ordered In₀.₅Al₀.₅P [I4̄2d]; HSE; cell volume per atom 22.8 Å^3/atom
SbF3 [Ama2]; PBE+D3; cell volume per atom 16.6 Å^3/atom [experiment: volume = 16.76 Å³/atom (diffraction)]
cubic perovskite barium iridate; r²SCAN+D3; cell volume per atom 12.9 Å^3/atom [experiment: volume = 13.79 Å³/atom (diffraction)]
antiferroelectric potassium cyanide; HSE06+D3; cell volume per atom 21.8 Å^3/atom